Simulation summary

[DFT-PBEsol] NaS (#216): volume = 30.5 Å³ per atom; vs expt.: NaS (R-3m): volume 26.23 Å³/atom (diffraction)
[PET-MAD-S 1.6 (machine-learned potential)] Sc6InN7 (Immm): volume = 11.5 Å³ per atom
[DFT-PBE] Ti2NbTa2C5 (#12), (100) biaxial strain, ε = +2.25%: volume = 11.2 Å³ per atom
[DFT-PBE] Ge2SiN4 (#74), (001) biaxial strain, ε = -1%: volume = 9.5 Å³ per atom
[GFN1-xTB (tight binding)] MoSeS (#187), (0001) biaxial strain, ε = +0.75% (remark: doubtful: it relaxed to a cell whose proportions differ from the given one's by over 8%): volume = 19.3 Å³ per atom
[DFT-PBEsol] Zn2GeSiN4 (#7), -2.4% [001] uniaxial strain: volume = 10.7 Å³ per atom
[DFT-PBE] Ca2Ag3Ga3 (Pm), +1.5% biaxial strain in the (010) plane: volume = 21.9 Å³ per atom
[PBEsol+D3] GaAlO3 (#148), (0001) biaxial strain, ε = +1.6%: volume = 9.3 Å³ per atom
[PET-MAD-S 1.6 (machine-learned potential)] LiLaHfTiO6 (#216): volume = 12.5 Å³ per atom
[r²SCAN+rVV10] CaIrO3-type NaMgF3, starting from the Cmcm structure: volume = 10.7 Å³ per atom; vs expt.: NaMgF3 (Pnma): volume 11.15 Å³/atom (25 K, diffraction)
[DFT-PBE] CrNiSi (#62): volume = 12.1 Å³ per atom
[DFT-PBE] HfTi3N4 (#12): volume = 10.1 Å³ per atom
[PET-MAD-S 1.6 (machine-learned potential)] Mg6SSe5 (#156): volume = 25.7 Å³ per atom
[MACE-MPA-0 (machine-learned potential)] In3PSb2 (#44), -1.5% [100] uniaxial strain: volume = 32.3 Å³ per atom
[SCAN] SrGa2 (#191), -1.5% [1-100] uniaxial strain: volume = 25.3 Å³ per atom
[DFT (LDA)] Fe3RhN (#221), (111) biaxial strain, ε = +1.6%: volume = 10.4 Å³ per atom
[DFT-PBEsol] AgBPb (P63/mmc): volume = 18.8 Å³ per atom
[PET-MAD-S 1.6 (machine-learned potential)] YGaN2 (#166): volume = 11.9 Å³ per atom
[DFT-PBE] NbMo (#166): volume = 17.5 Å³ per atom
[PET-OMAD-S (machine-learned potential)] InGaAl2Sb4 (#25): volume = 30.2 Å³ per atom
[PET-MAD-S 1.6 (machine-learned potential)] Pt3Cd3Ga2 (Pmm2), at 4 GPa: volume = 16.5 Å³ per atom
[DFT-PBE] SnSiO4 (I41/a): volume = 10.1 Å³ per atom
[DFT-PBEsol] Ag2CuSn (#156), 8 GPa: volume = 16.4 Å³ per atom
[rigid-ion Morse (force field)] wurtzite MgO: volume = 12.1 Å³ per atom; vs expt.: MgO (Fm-3m): volume 9.35 Å³/atom (300 K, diffraction)